First-principles data

Within r²SCAN, cubic ordered Ta0.5Nb0.5Tc (110) [Fm-3m, cubic] (film 9.0 angstroms in thickness) is found to have a density of states within about 0.2 eV of the Fermi level of 0.716 states/eV per atom.
Within r²SCAN, the (010) surface of LuRuB4 [Pbam] (5.7 Å film) is found to have a density of states within about 0.2 eV of the Fermi level of 0.330 states/eV per atom.
Within rev-vdW-DF2, a neutral Te vacancy (VTe) (site 3 of 7) in trigonal Bi3 Ge1 Sb1 Te7 [P3m1, trigonal] (36-atom simulation cell) is found to have a mean outward shift of the defect site's first shell of neighbours of -0.232 Å and a largest shift of a host atom of 0.246 Å.
Within GGA-PBEsol, hexagonal ordered Zr0.5Ti0.5N (11-20) [P-6m2, hexagonal] (film 7.6 angstroms in thickness) is found to have a work function of 3.65 eV.
Within PET-MAD-S 1.6 (machine-learned potential), rock-salt KBr [Fm-3m] is found to have a volume of 36.1 Å³/atom. In experiments on it, the volume is 35.94 Å³/atom (diffraction).
Within GGA-PBE, a neutral native N interstitial (N_{i}) in orthorhombic ordered Zr0.25Ti0.75N [Cmmm, orthorhombic] (32-atom simulation cell) is found to have a largest shift of a host atom of 0.653 Å.
Within r²SCAN, ZrNiAl-type YPdAl is found to have a density of 6.183 g/cm³, a mean distance to the nearest neighbour of 2.769 Å, a lattice constant a of 7.327 Å, a lattice constant c of 3.853 Å and a mean distance from Pd to its 6 nearest neighbours of 2.794 Å. As measured, it has a = 7.22, c = 3.943 Å (300 K, X-ray powder diffraction).
Within r²SCAN, Cu substituting for Zn in Zn4Te3S [P-43m] (25% Cu) is found to have a computed widest gap near the Fermi level of 1.377 eV and a computed gap between filled and empty levels of 0.000 eV.
Within PET-OMat-S (machine-learned potential), trigonal ordered Cd0.5Zn0.5S0.5Se0.5 (11-20) [P3m1, trigonal] (film 6.2 angstroms in thickness) is found to have a surface energy of 0.30 J/m2.
orthorhombic ordered Zr0.5Hf0.5SiO4 [Cmmm, orthorhombic] was studied in GGA-PBE, where its lattice constant a equals 6.410 Å, its lattice constant b equals 6.600 Å, its lattice constant c equals 5.965 Å, its density equals 5.973 g/cm³, its mean distance to the nearest neighbour equals 1.870 Å and its mean distance from Zr to its 6 nearest neighbours equals 2.080 Å.
NiAs-type chromium antimonide (10-10) [P63/mmc, hexagonal] (film 6.7 angstroms in thickness) was studied in DFT-LDA, where its net moment equals 1.31 μB/atom.
Within GGA-PBEsol, cubic Cu1 Y1 [Pm-3m, cubic] is found to have a density of states within about 0.4 eV of the Fermi level of 0.704 states/eV per atom.
trigonal ordered Cd0.5Zn0.5Te (11-20) [P3m1, trigonal] (film 9.0 angstroms in thickness) was studied in PW91, where its ionization energy equals 5.46 eV.
Within GGA-PBEsol, orthorhombic Ti1 W1 [Cmmm, orthorhombic] is found to have a lattice constant a of 3.139 Å, a lattice constant b of 4.509 Å and a lattice constant c of 4.418 Å.
The (100) surface of Rb2S3 [Cmc21] (7.6 Å film) was studied in GGA-PBE, where its mean distance to the nearest neighbour equals 2.566 Å, its distance between the film's outermost nuclei equals 6.788 Å and its shortest distance between two atoms equals 2.081 Å.
phenacite-type germanium nitride (0001) (film 6.2 angstroms in thickness) was studied in PET-MAD-S 1.6+D3(BJ) (machine-learned potential), where its surface energy equals 2.37 J/m2.